DFT results

HSE06+D3 run on Sc2TeSe2 (Immm) finished: computed least direct gap = 1.96 eV, density = 4.95 g/cm³, energy above competing phases = 50 meV/atom
time-dependent r2SCAN run on NiMnFeS4 (Imma) finished: main peak of electron energy loss by TDDFT = 21.8 eV
Meep, on r2SCAN run on cubic Pd₇Mn (Fm3̄m) finished: wire-grid extinction ratio at 193 nm = 7.4 dB, wire-grid transmittance at 193 nm = 22 %
HSE06 run on monoclinic SbO₅P (C2/c) finished: computed least direct gap = 4.90 eV
r2SCAN run on hexagonal W₄BaO₁₂ (P6/mmm) finished: density = 7.33 g/cm³, energy above competing phases = 30 meV/atom, cohesive energy = 6.47 eV/atom, states at Fermi level = 0.21 per eV per atom
HSE06 run on trigonal Ta₄Sr₅O₁₅ (P3̄m1) finished: computed band gap = 4.48 eV [measured: band gap = 4.75 eV (powder)]
r2SCAN+rVV10 run on monoclinic Nb₂O₁₃Se₄ (Pc) finished: density = 4.40 g/cm³, energy above competing phases = -14 meV/atom, cohesive energy = 4.80 eV/atom
revTPSS run on YPt3Si (P4mm) finished: net magnetic moment = 0.00 μB per atom